According to r2SCAN, hexagonal BaLa2O4 (space group P63/mmc) has a magnetic moment of 0.00 μB/atom. According to r2SCAN, bcc TeF6 (space group Im-3m) has a magnetic moment of 0.00 μB/atom. According to r2SCAN, triclinic Mn3Mo2O8 (space group P1) has a magnetic moment of 0.23 μB/atom. At the r2SCAN+rVV10 level, Rb4BaAs2 (space group Pnma) shows a magnetic moment of 0.00 μB/atom. At the r2SCAN level, tetragonal FeHSnY (space group P4/nmm) (remark: the magnetic order is undecided) shows a magnetic moment of 0.71 μB/atom. At the r2SCAN level, rhombohedral Te2V (space group R3m) shows a magnetic moment of 0.00 μB/atom. Experimentally, Cl2Fe (R-3m) has a saturation moment per atom of 1.467 μB (single crystal, in a saturating field, 4.2 K, saturation magnetisation above the metamagnetic transition). According to r2SCAN+U, orthorhombic Cl2Fe (space group Cmc21) (remark: the magnetic order is undecided) has a magnetic moment of 0.00 μB/atom. According to r2SCAN, cubic Co3Fe4Ir (space group Im-3m) has a magnetic moment of 2.37 μB/atom. According to r2SCANh, tetragonal CdF2K4O2 (space group I4/mmm) has a magnetic moment of 0.00 μB/atom. According to r2SCAN+rVV10, tetragonal CsI4PdRb (space group I-4m2) has a magnetic moment of 0.00 μB/atom. According to r2SCAN+U, monoclinic B2MnNaO5 (space group C2/c) has a magnetic moment of 0.44 μB/atom. At the r2SCAN level, orthorhombic AgCs4HgO4 (space group Cmmm) shows a magnetic moment of 0.10 μB/atom. At the r2SCAN level, orthorhombic PrPt (space group Cmcm) (remark: 4f moments left out) shows a magnetic moment of 0.00 μB/atom. At the r2SCAN level, tetragonal Pt2U (space group I4/mmm) shows a magnetic moment of 0.00 μB/atom. According to r2SCAN, monoclinic AgBrP4 (space group P21) has a magnetic moment of 0.00 μB/atom. At the r2SCAN level, orthorhombic AuGe4K3 (space group Pmmn) shows a magnetic moment of 0.00 μB/atom. At the PBE level, orthorhombic Au3Tm (space group Pmma) (remark: 4f moments left out) shows a magnetic moment of 0.00 μB/atom. At the r2SCAN+rVV10 level, orthorhombic CuNaS3Zr (space group Cmcm) shows a magnetic moment of 0.00 μB/atom. According to r2SCAN+U, tetragonal BaCo2O5Y (space group P4mm) (remark: the magnetic order is undecided) has a magnetic moment of 0.25 μB/atom. At the r2SCAN+rVV10 level, monoclinic BF4Tl (space group C2/c) shows a magnetic moment of 0.00 μB/atom. According to r2SCAN, hexagonal CGaTc2 (space group P63/mmc) has a magnetic moment of 0.38 μB/atom. According to r2SCAN+U, triclinic Co3LiO5 (space group P-1) has a magnetic moment of 0.00 μB/atom. At the HSE06 level, monoclinic BiO6Ra2Ta (space group Cm) shows a magnetic moment of 0.00 μB/atom. In experiments on La2MnNiO6 (P21/c), the saturation moment per atom is 0.42 μB (polycrystal, magnetization at 5 K). At the r2SCAN+U level, double perovskite La2MnNiO6 (space group P21/c) shows a magnetic moment of 0.50 μB/atom. According to r2SCAN, monoclinic C3Ca2 (space group C2/m) has a magnetic moment of 0.00 μB/atom. At the PBE level, cubic HfOs3 (space group Pm-3m) shows a magnetic moment of 0.00 μB/atom. According to r2SCAN, cubic NaO2Ru (space group Fd-3m) has a magnetic moment of 0.25 μB/atom. According to r2SCAN, Cs2SrBr2Cl2 (space group I4/mmm) has a magnetic moment of 0.00 μB/atom. According to r2SCAN, orthorhombic GeLi2MnO4 (space group Pmn21) has a magnetic moment of 0.00 μB/atom. According to r2SCAN, ThCo2Si2 (space group I4/mmm) has a magnetic moment of 0.29 μB/atom. At the r2SCAN level, orthorhombic CdCrInS4 (space group Imma) shows a magnetic moment of 0.00 μB/atom. Experiment gives Co2O4V (spinel, Fd-3m) a saturation moment per atom of 0.03 μB (4 K). At the r2SCAN level, rhombohedral Co2O4V (space group R3m) shows a magnetic moment of 0.57 μB/atom.